Calculated properties

SrAg₉Zn₂ [I4₁/amd]; r2SCAN; formation energy per atom -0.11 eV atom⁻¹
N₂O₄ [P2₁/c]; HSE06; theoretical electronic band gap 4.21 eV
Pd2S [Pnma]; r2SCAN; bulk modulus K 65 GPa
Ir₂NbAl [I4/mmm]; r2SCAN; density 13.95 g cm⁻³; energy above the convex hull of competing phases 91 meV atom⁻¹; cohesive energy (E_coh) 6.85 eV atom⁻¹; total DOS at the Fermi energy 0.25 per eV per atom
orthorhombic-I ZrO2 [Pbca], (121) surface; r2SCAN; ionization energy 7.05 eV
ilmenite-type MgSnO₃ [R-3]; QSGW with the vertex; vertex-corrected QSGW band gap 6.02 eV; lowest direct QP bandgap (QSGW incl. vertex correction) 6.24 eV [experiment: MgSnO3 (phase not stated): optical gap = 3.38 eV (film, direct allowed, spray-deposited from 1:1 Mg:Sn solution, annealed at 500 C, Tauc plot)]
Ti₃Pd₇ [C2/m], (111)-oriented surface; r2SCAN; surface energy γ 1.99 J/m2
Zn₇Si₉Sb₁₆ [P-4]; r2SCAN; modulus of rigidity 24 GPa; Young's modulus 62 GPa
RbTaO₃ [R3m]; r2SCAN; volume per atom 13.2 Å^3/atom [experiment: RbTaO3 (C2/m): volume = 16.53 Å³/atom (diffraction)]
Tl2Te5O13 [P-1]; r2SCAN+rVV10; modulus of rigidity 25 GPa; Young's modulus 64 GPa
L21 LuCu₂In; r2SCAN; density 10.09 g cm⁻³; energy above the convex hull of competing phases 40 meV atom⁻¹; cohesive energy (E_coh) 3.96 eV atom⁻¹; total DOS at the Fermi energy 0.33 per eV per atom
MnSiB [P2₁/m]; r2SCAN; density 5.29 g cm⁻³; energy above the convex hull of competing phases 93 meV atom⁻¹; cohesive energy (E_coh) 4.92 eV atom⁻¹; total DOS at the Fermi energy 0.10 per eV per atom
bilayer manganite Sr₂NdMn₂O₇; r2SCAN; relative area of the {001} form in the equilibrium morphology 42.9 %
AcCu₃ [P6₃/mmc], (10-10)-oriented surface; r2SCAN; surface energy γ 0.89 J/m2
Zn₂WO₄ [C2/c], (24-1)-oriented surface; r2SCAN+U; surface energy γ 0.39 J/m2
Pd5TlSe [P4/mmm], (113) surface; r2SCAN; surface energy γ 0.95 J/m2
MgNi₃B₂ [P6₄22]; r2SCAN; volume per atom 9.8 Å^3/atom
CdNi₄O₈ [R-3m], (01-12)-oriented surface; the study of adsorption in BEEF-vdW (on RPBE's structures); BEEF-vdW ensemble uncertainty in the H adsorption energy 0.15 eV; BEEF-vdW ensemble uncertainty in the O adsorption energy 0.12 eV; spread of the difference between the H* and O* binding energies across the BEEF-vdW ensemble 0.24 eV
CsTaN₂ [I-42d]; HSE06+D3; theoretical electronic band gap 3.31 eV [experiment: CsTaN2 (Fd-3m): band gap = 2.2 eV (powder, diffuse reflectance)]
Sc₁₂ZrAl₃ [P4/mmm]; r2SCAN; volume per atom 22.5 Å^3/atom
CrB-type YSi [Cmcm], interstitial B; r2SCAN; binding energy of an extra boron atom to the host lattice -1.59 eV; ΔV on adding one B atom 8.9 Å3; change in total cell magnetisation on addition of one boron atom 0.00 μB
double perovskite Ca₃WO₆; HSEsol; theoretical smallest valence-to-conduction band separation at the same k-point 4.96 eV; density 5.30 g cm⁻³; energy above the convex hull of competing phases 14 meV atom⁻¹
Hf₄AlC₃ [P6₃/mmc], (10-10)-oriented surface; r2SCAN; electron work function 3.70 eV
H₃AsO₃ [R3]; HSE06; theoretical electronic band gap 6.36 eV